First-principles data

Ti-Pt-Be compound Ti₃Pt₂Be [P2₁/m]; r2SCAN+rVV10; net magnetic moment μ: 0.0 μB/atom
CsVF₃ (cesium vanadium fluoride) [P6₃/mmc]; HSE06 hybrid DFT; computed smallest valence-to-conduction band separation at the same k-point: 3.67 eV; crystallographic density Dx: 4.19 g/cc
HeCoF3 [P4/mbm]; HSE06 hybrid DFT; net magnetic moment μ: 0.0 μB/atom
Na₃SbO₃ [P-3]; DFT (PBE); volume: 18 Å3/atom
Y₂AlCrO₆ (yttrium aluminum chromium oxide) [P2₁/c]; r2SCAN+U; computed energy gap: 3.6 eV
Pb₇Th₃Si₆O₂₅ [P3], start: r²SCAN; G0W0@r2SCAN; minimum direct band gap Eg (G0W0 on r2SCAN): 4.63 eV; G₀W₀/r²SCAN gap difference Eg(direct) − Eg(fundamental): 0.11 eV
pentahydrite (MgSO₄·5H₂O); r2SCAN+rVV10; ΔHf: -1.4 eV per atom
B₅C₂ [C2]; r2SCAN meta-GGA; computed smallest valence-to-conduction band separation at the same k-point: 3.28 eV
NiRhF₇ (nickel rhodium fluoride) [P-1]; r2SCAN+U; volume: 12 Å3/atom
VMoO₅ (vanadium molybdenum oxide) [P4/n]; HSE06+D3; maximum local magnetic moment: 0.66 Bohr magnetons; volume magnetization μ0M: 0.00 T; FM stabilisation energy against the most favourable competing order: -10 meV per magnetic atom; vs measured: ordered moment 0.41 μB (for V, 2 K, neutron powder diffraction)
Sr₂VSiO₆ [Fm-3m]; r2SCAN meta-GGA; crystallographic density Dx: 5.47 g/cc; E_hull (compound itself excluded from the hull): 127 meV per atom; cohesive energy (E_coh): 6.02 eV per atom; N(EF): 0.07 per eV per atom
CsYCdSe₃ (cesium yttrium cadmium selenide) [Cmcm]; HSEsol; net magnetic moment μ: 0.0 μB/atom
Mn₅VO₈ (manganese vanadium oxide) [Cm]; r2SCAN+U; crystallographic density Dx: 4.76 g/cc; N(EF): 0.168 per eV per atom
Ac₂ZrS₅ (actinium zirconium sulfide) [Pbam]; r2SCAN meta-GGA; crystallographic density Dx: 5.98 g/cc; cohesive energy (E_coh): 5.72 eV per atom
double perovskite Ba₂EuBiO₆ [C2/m]; r2SCAN meta-GGA; maximum local magnetic moment: 5.91 Bohr magnetons; volume magnetization μ0M: 0.00 T
Mg₃AsP [P3m1]; r2SCAN meta-GGA; ΔHf: -0.8 eV per atom